First-principles data

Within LDA (VWN), hexagonal WC (#187) is found to have a calculated band gap of 0.0 eV. Experiment gives WC (P-6m2) a band gap of 0 eV (a metal, no gap).

Within PET-OMAD-S (machine-learned potential), Al2PSb (P3m1) is found to have a bulk modulus of 62 GPa.

Within GGA-PBEsol, MoTaW2 (P4/mmm) is found to have a density of 16.75 g/cm³, a mean distance to the nearest neighbour of 2.748 Å, a lattice constant a of 4.486 Å, a lattice constant c of 3.174 Å and a mean distance from the Mo site to its 8 nearest neighbours of 2.748 Å.

Within PET-OMAD-S (machine-learned potential), TaNbSi (P3m1) is found to have a shear modulus (Hill average) of 54.26 GPa, a Young's modulus (Hill average) of 146.8 GPa, an elastic constant C11 of 230.4 GPa, an elastic constant C12 of 103.8 GPa, an elastic constant C13 of 145.0 GPa and an elastic constant C33 of 275.9 GPa.

hexagonal MoNb₂N₃ (#187) was studied in GGA-PBE, where its density of states within about 0.2 eV of the Fermi level equals 0.391 states/eV per atom.

Within PET-MAD-S 1.6 (machine-learned potential), SiC (P3m1) (at 2.5 GPa) is found to have a volume of 10 Å³/atom. Experimentally, SiC (24-layer polytype, R3m) at ambient pressure has a volume of 10.37 Å³/atom (diffraction).

tetragonal ordered In₀.₂₅Ga₀.₇₅P (#115) was studied in GGA-PBEsol, where its lattice constant a equals 3.915 Å, its lattice constant c equals 11.14 Å, its density equals 4.357 g/cm³ and its mean distance to the nearest neighbour equals 2.384 Å.

orthorhombic AgCuSn₂ (#25) was studied in MACE-MPA-0 (machine-learned potential), where its volume equals 22 Å³/atom.

tetragonal ordered AlAs₀.₂₅P₀.₇₅ (#115) was studied in PET-MAD-S 1.6 (machine-learned potential), where its lowest optical phonon at the zone centre (negative if imaginary) equals 101.2 cm⁻¹, its mean lattice thermal conductivity at 300 K equals 56.89 W/(m K), its lattice thermal conductivity across the c axis at 300 K equals 65.09 W/(m K), its lattice thermal conductivity along the c axis at 300 K equals 40.49 W/(m K) and its mean lattice thermal conductivity at 300 K with a single isotope of each element equals 56.89 W/(m K).

hexagonal ordered Si₀.₅Ge₀.₅ (#187) was studied in rSCAN, where its volume equals 21 Å³/atom.

trigonal IrRhAg₂ (#156) was studied in LDA, where its formation energy equals 0.2 eV/atom.

cubic Hf₃VN₄ (#221) was studied in PET-OMat-S (machine-learned potential) (remark: not the ground state), where its longitudinal speed of sound in a polycrystal equals 6.134 km/s, its transverse speed of sound in a polycrystal equals 3.485 km/s and its elastic Debye temperature equals 516.0 K.

tetragonal Ru₃Ag (#123) was studied in GGA-PBE, where its formation energy equals 0.4 eV/atom.

Within PBE0, tetragonal ordered ZnSe₀.₅Te₀.₅ (#115) ([001] axis strained uniaxially by +1%) is found to have a calculated band gap of 2.4 eV. When unstrained ZnSe0.5Te0.5 (alloy, F-43m) is measured, the band gap is 2.12 eV.

Within GGA-PBEsol, In4AsN3 (P-43m) is found to have a density of 6.568 g/cm³, a mean distance to the nearest neighbour of 2.251 Å, a lattice constant a of 5.262 Å, a mean distance from As to its 4 nearest neighbours of 2.488 Å and a mean distance from N to its 4 nearest neighbours of 2.217 Å.

Within LDA, NaCl-type KBr is found to have a shear modulus (Hill average) of 9.63 GPa, a Young's modulus (Hill average) of 24.95 GPa, an elastic constant C11 of 50.33 GPa, an elastic constant C12 of 5.29 GPa and an elastic constant C44 of 5.00 GPa. As measured, KBr (Fm-3m) has a shear modulus of 7.85 GPa, a Young's modulus of 26.9 GPa (cubic, single crystal), a C11 of 34.68 GPa (NaCl type, single crystal, 298 K, adiabatic), a C12 of 5.8 GPa (cubic, single crystal, 298 K) and a C44 of 5.1 GPa (cubic, single crystal, 298 K).

Within LDA, wurtzite ZnS (P63mc) (at 10 GPa) is found to have a hole mass (harmonic mean over directions) of 0.451 m_e. Measurements on ZnS (P63mc) at ambient pressure find a hole mass of 1.4 m_e (along c, top).

cubic InCl (#225) was studied in r²SCAN, where its electron effective mass equals 0.30 m_e.

Within r2SCAN+rVV10, trigonal Ge₅Si (#156) is found to have a volume of 22 Å³/atom.

Within GGA-PBEsol, Heusler ScNi₂Sn is found to have a volume of 15 Å³/atom. When it is measured, the volume is 15.10 Å³/atom (diffraction).

Within PBE+D3(BJ), NaInO2 (R-3m) (-1.5% uniaxial strain along [0001]) is found to have an electron effective mass of 0.28 m_e.

Cr3Sn (Pm-3n) was studied in GGA-PBEsol, where its volume equals 13 Å³/atom.

rock-salt PbTe (+2.25% biaxial strain parallel to (001)) was studied in PBE0, where its calculated band gap equals 1.7 eV. Experimentally, unstrained PbTe (rock salt, Fm-3m) has a band gap of 0.19 eV (4 K, earlier experiment).

tetragonal TaSiC₂ (#115) was studied in r²SCAN, where its density of states within about 0.2 eV of the Fermi level equals 0.504 states/eV per atom, its mean Fermi velocity equals 4.204 10⁵ m/s, its shear modulus (Hill average) equals 69.57 GPa, its Young's modulus (Hill average) equals 187.5 GPa, its elastic constant C11 equals 368.0 GPa and its elastic constant C12 equals 93.88 GPa.